Calculated properties

BaSrO4 [Cmmm]
functional: PBEsol+D3
calculated band gap: 2.43 eV

MgZn2O3 [P-3m1]
functional: PBE0
calculated band gap: 4.41 eV
observed: MgZn2O3 (alloy, P63mc): band gap 3.99 eV (film, optical transmission)

Ga2AlP2As [Cm], +1.6% uniaxial strain parallel to [100]
functional: HSE06
calculated band gap: 2.03 eV

yttrium monochloride (YCl) [R-3m]
functional: rev-vdW-DF2
calculated band gap: 0.00 eV

cubic perovskite potassium zinc fluoride, under an applied pressure of 10 GPa
functional: HSE06
calculated band gap: 6.63 eV

HfZrCrN3 [C2]
functional: HSE06
calculated band gap: 0.00 eV

AlSnTe3 [P-31m]
functional: HSE06
calculated band gap: 0.95 eV

rhombohedral barium bismuthate [R-3]
functional: HSE12s
calculated band gap: 1.00 eV